Measurements on unstrained TaIrSi (Pnma) find a volume of 14.64 Å³/atom (diffraction).
Q: What does r²SCAN give for TaIrSi (F-43m) (uniaxially strained by -1.5% along [111])?
A: The volume is 17.2 Å³ per atom.

Task: estimate the HSE06 result for RbKCdO2 (I4mm).
Answer: computed band gap 3.04 eV

Q: What does r²SCAN give for hexagonal-diamond germanium (P6_3/mmc) (under uniaxial strain of +3% in the [1-100] direction, other dimensions fixed)?
A: The mean distance to the nearest neighbour is 2.472 Å, the shortest distance from Ge to its first shell of neighbours is 2.472 Å and the longest distance from Ge to its first shell of neighbours is 2.493 Å.

Task: estimate the EAM (force field) result for WTi2Al (P4_2/mmc).
Answer: elastic constant C44 23.37 GPa, Poisson's ratio (Hill average) 0.360, longitudinal speed of sound in a polycrystal 5.352 km/s, transverse speed of sound in a polycrystal 2.502 km/s and elastic Debye temperature 322.0 K